DFT results

wurtzite gallium nitride (P6₃mc), biaxial ε∥ = +1%, (0001) plane by WC -> computed min. direct gap 1.776 eV [experiment: unstrained GaN (wurtzite, P63mc): band gap = 3.4 eV (optical)]